compound; space group; system; method; result; experimental value
Pd2AgBi intermetallic; Fm-3m, #225; -; PBEsol; average volume per atom 17.6 Å³/atom; -
Sc7AlN8; C2/m; -; PBE; formation enthalpy -1.77 eV per atom; -
In5NP2As2; R3m, #160; -; MACE-MPA-0 (machine-learned potential); lowest zone-center optical phonon frequency (negative if imaginary) 31.36 1/cm; -
CdZn4S5; P3m1; +2% biaxial strain in the (0001) plane; HSE06@PBE; calculated min. direct gap 2.543 eV; CdZn4S5 (alloy, F-43m): band gap = 3.25 eV (film, 190 nm, optical absorption)
InGaAlP3; Cm; -; GFN1-xTB (tight binding); "shear modulus (VRH average) 34.00 GPa; Young's modulus (Voigt–Reuss–Hill average) 88.06 GPa; Poisson's ratio (Hill) 0.295; empirically estimated Vickers hardness 5.133 GPa; longitudinal acoustic velocity (polycrystalline average) 5.660 km s⁻¹; polycrystalline transverse sound velocity 3.051 km s⁻¹"; -
HfMo2ReS8 (hafnium molybdenum rhenium sulfide); P3m1, #156; -4.5% uniaxial strain along [0001]; MS2; "electronic DOS in a window of about ±0.4 eV centered on the Fermi energy 0.267 states/eV per atom; spin polarization near the Fermi level 8.89 %; highest spin magnetic moment among all atomic sites 0.178 Bohr magnetons"; -
C15 HfNi2; -; -; PET-OMat-S (machine-learned potential); lowest zone-center optical phonon frequency (negative if imaginary) 82.62 1/cm; -
Ca3SiS; P3m1, #156; -; HSE06+D3(BJ)-ATM; calculated min. direct gap 1.446 eV; -